Simulation summary

formula & space group & method & remark & result & measured \\
\hline
Mg2HgZn2Se5 & I-4m2 & DFT-HSE06 & - & calculated lowest direct bandgap 1.92 eV; calculated Eg (with SOC) 1.80 eV & - \\
RbTbSe4 & P4/nbm & DFT-HSE06 & 4f levels left out & calculated lowest direct bandgap 2.11 eV; calculated Eg (with SOC) 1.25 eV & - \\
Ni3(BO3)2 kotoite & - & DFT-r2SCAN & - & calculated lowest direct bandgap 2.58 eV & - \\
Mg6SeS5 & C2/m & DFT-HSE06 & - & calculated lowest direct bandgap 3.65 eV; calculated Eg (with SOC) 3.50 eV & - \\
HgRu15C64O64 & C2/m & DFT-HSE06 & - & calculated lowest direct bandgap 2.90 eV; calculated Eg (with SOC) 2.91 eV & - \\
Zn4InGaO7 & P63/mmc & DFT-HSE06 & - & calculated lowest direct bandgap 2.79 eV; calculated Eg (with SOC) 2.78 eV & Zn4InGaO7 (amorphous): optical gap = 2.85 eV (298 K, nominal target composition, film Zn content differs, Tauc plot) \\
Y2Ti3O9 & Pnma & HSEsol & - & calculated lowest direct bandgap 4.27 eV; mass per unit volume 4.86 g/cm3; signed distance to the hull of all other phases (positive above) 43 meV/atom & - \\
Mg2Al2Po5 & P-3m1 & DFT-HSE06 & - & calculated lowest direct bandgap 0.26 eV; calculated Eg (with SOC) 0.00 eV & - \\
Na2CrF4 & P21/c & r2SCANh & - & calculated lowest direct bandgap 3.30 eV; mass per unit volume 3.29 g/cm3; signed distance to the hull of all other phases (positive above) 54 meV/atom & - \\
Y2ZrO5 & Cmc21 & DFT-HSE06 & - & calculated lowest direct bandgap 6.16 eV; calculated Eg (with SOC) 6.15 eV & - \\
Ge2As2Se5 & P-3m1 & DFT-HSE06 & - & calculated lowest direct bandgap 0.74 eV; calculated Eg (with SOC) 0.69 eV & - \\
CuHg2AlSe4 & I-4 & DFT-HSE06 & - & calculated lowest direct bandgap 0.86 eV; calculated Eg (with SOC) 0.78 eV; mass per unit volume 6.61 g/cm3; signed distance to the hull of all other phases (positive above) 5 meV/atom & - \\
Pb4Sb2Te2S5 & R-3m & DFT-HSE06 & - & calculated lowest direct bandgap 0.63 eV & - \\
cubic Zn2Ti3O8 & - & DFT-HSE06 & - & calculated lowest direct bandgap 4.49 eV; mass per unit volume 4.53 g/cm3; signed distance to the hull of all other phases (positive above) -13 meV/atom & density = 4.52 g/cm³ (ordered spinel, X-ray density) \\
Mg2ZnO3 & Immm & DFT-HSE06 & - & calculated lowest direct bandgap 5.38 eV; mass per unit volume 4.75 g/cm3; signed distance to the hull of all other phases (positive above) 40 meV/atom & - \\
α-Cs2MoO4 & - & DFT-HSE06 & - & calculated lowest direct bandgap 6.19 eV & - \\
K6OTe2 & Fm-3m & DFT-HSE06 & - & calculated lowest direct bandgap 2.21 eV & - \\
MgNb2O6 & P42/mnm & DFT-HSE06 & - & calculated lowest direct bandgap 3.65 eV & MgNb2O6 (Pbcn): optical gap = 4.2 eV (single crystal, 15 K, optical absorption edge) \\
cubic CaTiO3 & - & DFT-HSE06 & - & calculated lowest direct bandgap 3.91 eV & CaTiO3 (orthorhombic perovskite, Pnma): smallest direct gap = 3.5 eV (Gamma-Gamma, approximate) \\
BiNbO4 & P-1 & DFT-HSE06 & - & calculated lowest direct bandgap 3.76 eV; calculated Eg (with SOC) 3.60 eV & band gap = 3.36 eV (powder, diffuse reflectance) \\
α-GeSe & Pnma & DFT-HSE06 & - & calculated lowest direct bandgap 1.42 eV; calculated Eg (with SOC) 1.11 eV & smallest direct gap = 1.21 eV (orthorhombic layered, 300 K, photoreflectance), band gap = 1.14 eV (orthorhombic, single crystal) \\
CaAl2C2 & P-3m1 & DFT-HSE06 & - & calculated lowest direct bandgap 2.77 eV & - \\
triclinic CaSi2O5 & - & DFT-HSE06 & - & calculated lowest direct bandgap 7.27 eV & - \\
InPaO4 & I41/amd & DFT-HSE06 & - & calculated lowest direct bandgap 3.91 eV; calculated Eg (with SOC) 3.87 eV & - \\